First-principles data

1. ErMn6Sn6 (P6/mmm): DFT (r2SCAN) (remark: 4f moments left out) net magnetic moment 0.00 μB per atom [experiment: saturation moment per atom = 0.3 μB (4.2 K, high-field free-powder magnetisation)]
2. Ag1 Lu1 (Pm-3m): DFT (r2SCAN) net magnetic moment 0.00 μB per atom
3. Ag16Cd7TcSi8O32 (P1): DFT (r2SCAN) net magnetic moment 0.00 μB per atom
4. N4 Y1 Zr3 (C2/m): DFT (r2SCAN) net magnetic moment 0.00 μB per atom